DFT results

| compound | symmetry | case | functional | remark | result | experiment |
|---|---|---|---|---|---|---|
| zirconium disulphide | P2₁/m | - | GFN1-xTB (tight binding) | doubtful: it relaxed to a cell whose proportions differ from the given one's by over 8% | cell volume per atom 20.7 Å³ per atom | - |
| Ba₂Au₄ZnGaIn₂ | C222 | - | PBEsol | without LO-TO splitting | top zone-centre optical mode 157 1/cm | - |
| Mn₃FeAu₂C₂ | Pm | - | LDA | - | magnetic moment 1.14 Bohr magnetons per atom | - |
| ordered ScTe₀.₅Se₀.₅ | P6̄m2 | - | PBEsol | - | cell volume per atom 22.1 Å³ per atom | - |
| wurtzite carborundum | - | applied [11̄00]–[112̄0] shear of +3% | PBEsol | - | lowest q = 0 optical phonon frequency ν_opt (minus sign if imaginary) 250.8 1/cm; average electronic part of the relative permittivity 7.156; orientationally averaged refractive index in the long-wavelength limit 2.675 | unstrained SiC (2H, P63mc): electronic permittivity = 6.84 (along c), refractive index = 2.6686 (at 500 nm) |
| MgWF₆ | Fm3̄m | - | LDA | - | formation energy from the elements -3.05 eV per atom | - |
| Ca₆S₅Se | C2/m | under an applied pressure of 6 GPa | PBEsol | - | lowest q = 0 optical phonon frequency ν_opt (minus sign if imaginary) 133.1 1/cm; average electronic part of the relative permittivity 5.595; orientationally averaged refractive index in the long-wavelength limit 2.365 | - |
| TiMoHfC₃ | P3m1 | - | PBEsol | - | N(E) within ~0.4 eV of EF 0.377 states/eV per atom | - |
| lead niobate | C2/m | - | RS-DDH | - | computed minimum direct band gap 4.505 eV | - |
| tetragonal LiYO₂ | I4₁/amd | - | PBEsol | - | single-crystal elastic constant C33 87.99 GPa; single-crystal elastic constant C44 26.55 GPa; Poisson's ratio (Hill) 0.331; polycrystalline longitudinal elastic wave velocity vl 6.160 km/s; vt (polycrystal) 3.099 km/s; Debye temperature from elastic wave velocities 445.1 K | - |
| Ca2Au2CoNiP4 | C222 | - | PET-OMat-S (machine-learned potential) | - | lowest q = 0 optical phonon frequency ν_opt (minus sign if imaginary) 39.11 1/cm | - |
| scheelite strontium tungsten oxide | I4₁/a | +1.5% strain applied along the [110] axis | HSE06+BSE | - | Eb^exc of the direct-exciton ground state 1.797 eV; first bright exciton energy EX 4.583 eV; RI at 589 nm (incl. excitons) 1.946 | unstrained SrWO4 (I41/a): refractive index = 1.8719 (at 589 nm, along c) |
| Ca₃NBi | P6₃/mmc | - | OFR2 | - | cell volume per atom 24.3 Å³ per atom | Ca3NBi (Pm-3m): volume = 23.36 Å³/atom (diffraction) |
| BiAlO₂S | P4mm | - | HSE06 | - | electron band mass 0.40 m₀ | - |
| TiRhPdCu | Pmmm | on the lattice of ZrRhPdCu | HSE06 | - | computed Eg 0.00 eV | - |
| NaLi₂V₃O₆ | Cm | - | r²SCAN | doubtful | electron band mass 1.22 m₀ | - |
| HfZrMoZn | P4mm | - | r²SCAN | - | cell volume per atom 18.4 Å³ per atom | - |
| CdSiN₂ | I4̄2d | (001) plane strained biaxially by +2.4%, remaining dimensions unchanged | LDA | - | E_strain 17.63 meV atom⁻¹; average of the two in-plane principal stresses (tension taken as positive) 9.746 GPa | - |
| BaTl₂Se₄ | Cccm | - | r²SCAN | - | formation energy from the elements -0.91 eV per atom | - |
| barium bismuth oxide | R3 | - | r²SCAN | - | lowest q = 0 optical phonon frequency ν_opt (minus sign if imaginary) 90.40 1/cm | - |
| TaNbN2 | Pmm2 | - | PET-MAD-S 1.6 (machine-learned potential) | without LO-TO splitting | top zone-centre optical mode 647 1/cm | - |
| TiTaSi2 | Pmc21 | - | PBEsol | - | bulk modulus K 186 GPa | - |
| CoCu₂SiSe₄ | I4̄2m | - | MACE-MPA-0 (machine-learned potential) | not the ground state | single-crystal elastic constant C44 31.34 GPa; Poisson's ratio (Hill) 0.343; polycrystalline longitudinal elastic wave velocity vl 4.248 km/s; vt (polycrystal) 2.079 km/s; Debye temperature from elastic wave velocities 251.7 K | - |
| Be₂CuInS₄ | I4̄2m | - | PBEsol+D3 | - | computed Eg 1.52 eV | - |